DFT results

hexagonal Rb3Sb / DFT-r2SCAN / cell volume per atom: 49 A^3/atom
CNb2Sn MAX phase / DFT-r2SCAN / density of electronic states g(E) within roughly 0.2 eV on either side of the Fermi level: 0.401 states/eV per atom
C2TaVW [R3m, no. 160] / DFT-PBEsol / C33: 492.9 GPa / C44: 163.4 GPa / intraband plasma frequency ωp (isotropic average): 5.594 eV / ab-plane unscreened plasma frequency: 5.092 eV / intraband plasma energy for polarisation parallel to the c axis: 6.483 eV / mean ρ0 × λ over crystal directions: 7.900 10⁻¹⁶ Ω m²
zincblende AlAs, (110)-plane biaxial strain: -2.4% / GFN1-xTB (tight binding) / strain-induced change in total energy: 9.171 meV/atom / mean in-plane stress σ∥ (positive = tensile): -2.792 GPa
Rb [Im-3m], +1.6% biaxial strain in the (001) plane, other dimensions held / DFT-PBEsol / resistivity–mean free path product in the basal plane: 25.46 10⁻¹⁶ Ω m² / bulk resistivity × MFP, c direction: 25.68 10⁻¹⁶ Ω m² / strain-induced change in total energy: 0.698 meV/atom / mean in-plane stress σ∥ (positive = tensile): 0.084 GPa
Ge2TaTi [P4mm, no. 99] / DFT-PBE / cell volume per atom: 17 A^3/atom
Pb [Fm-3m, no. 225] / DFT-PBEsol / Poisson's ratio (Hill): 0.381 / longitudinal acoustic velocity (polycrystalline average): 2.346 km/s / aggregate shear-wave velocity VS: 1.030 km/s / Debye temperature from elastic wave velocities: 111.3 K; vs lab value: Poisson's ratio 0.44 (cast), longitudinal speed of sound 1960 m/s (298 K, rolled), transverse speed of sound 700 m/s, or 0.7 km/s (293 K), Debye temperature 105 K (compiled low-temperature limit)
InTe [Fm-3m], -1% biaxial strain in the (111) plane / DFT-PBEsol / unit-cell parameter a: 6.141 angstrom / crystallographic density Dx: 6.955 g/cc / ⟨dNN⟩: 3.071 angstrom / shortest In nearest-neighbour distance: 3.071 angstrom / longest In–neighbour distance in the first coordination sphere: 3.071 angstrom / strain along the (111) plane normal: 1.128 %; vs lab value: unstrained InTe (Fm-3m): a = 6.177 Å (298 K); unstrained InTe (tetragonal, I4/mcm): density 6.29 g/cm³